formula & space group & theory & volume [Å³ per atom] & experiment \\
\hline
NbSnPtS6 (niobium tin platinum sulfide) & No. 146 & BEEF-vdW & 24 & - \\
calcium silicon nitride (CaSiN2) & No. 122 & HSE12 & 12 & CaSiN2 (Pbca): volume 12.11 Å³/atom (150 K, diffraction) \\